HfTi2N3 in C2/m by r2SCAN meta-GGA -> shortest distance from Ti to its first shell of neighbours 2.070 Å, longest distance from Ti to its first shell of neighbours 2.278 Å
L12 Pd3Fe, external pressure of 5 GPa by HSEsol -> theoretical band gap 0.00 eV [experiment: Pd3Fe (Pm-3m) at ambient pressure: band gap 0 eV (a metal, no gap)]
ScBaGeF in P4/nmm, no. 129 by SevenNet-0 (machine-learned potential) -> bulk modulus 57 GPa
MoTi2Ge6 in C222, no. 21 by r²SCAN+SOC -> volume 15.5 Å³ per atom
Mo2NbGe2 in P4/mbm by SevenNet-l3i5 (machine-learned potential) -> formation energy -0.17 eV per atom
InNiMg5 in P4/mmm, no. 123 by GAM -> formation energy 0.11 eV per atom
Na2SeS in P63mc, no. 186, (10-10)-plane biaxial strain: +1.6%, cell clamped out of plane by r2SCAN meta-GGA -> hole mass (harmonic mean over directions) 0.854 m_e, energy relative to the unstrained cell 2.033 meV/atom, mean in-plane stress, positive in tension 0.863 GPa
CoCuAuNi2 in P4mm, -1.6% biaxial strain in the (001) plane by DFT (PBEsol) -> strain normal to the (001) plane 2.648 %
orthorhombic barium silicide, external pressure of 8 GPa by sX-LDA -> theoretical smallest direct gap 0.785 eV [experiment: BaSi2 (Pnma): smallest direct gap 1.39 eV (film, 500 nm, 295 K, direct absorption edge from photocurrent spectrum)]
Na3NbO8 in I-42m by HSE06 hybrid DFT -> volume 12.7 Å³ per atom
GaPdRhMn in F-43m, no. 216 by LDA (VWN) -> density of states within about 0.2 eV of the Fermi level 0.591 states/eV per atom, mean Fermi velocity 4.064 10⁵ m/s, spin polarisation near the Fermi level -29.60 %, largest spin moment on one atom 3.676 μB
WSe3 (tungsten triselenide) in P-421m, no. 113 by DFT-LDA -> density of states within about 0.4 eV of the Fermi level 0.631 states/eV per atom
ScSeF in Pmmn, no. 59 by evGW@r²SCAN -> theoretical smallest direct gap 4.242 eV
LaCd2SiN in Cmcm by MS1 -> volume 19.8 Å³ per atom
Ga2InSe3 in C2/m, no. 12 by rev-vdW-DF2 -> volume 26.5 Å³ per atom
Nb2HfN in Cmc21, no. 36 by r2SCAN meta-GGA -> density of states within about 0.2 eV of the Fermi level 0.594 states/eV per atom